First-principles data

| compound | symmetry | system | observed | theory | result |
|---|---|---|---|---|---|
| orthorhombic Al₂SnO₅ | No. 63 | Ga on the Sn site, 1-in-6 replacement | - | r2SCANh | computed widest gap near the Fermi level 4.324 eV; computed gap between filled and empty levels 0.245 eV; net spin moment of the cell 1 μB; largest spin moment on one atom 0.267 μB |
| tetragonal FeCo₂PdNi₄ | No. 115 | neutral Pd vacancy, 32-atom supercell, elemental reference states | - | r2SCAN | formation energy 2.05 eV |
| U4Re7Si6 | Im-3m | - | a = 8.224 Å (diffraction) | r2SCAN | lattice constant a 8.215 Å |
| (001) monoclinic Zr₂Ti₂C₃ surface | No. 12 | film thickness 15.8 Å | - | PBEsol | work function 3.33 eV |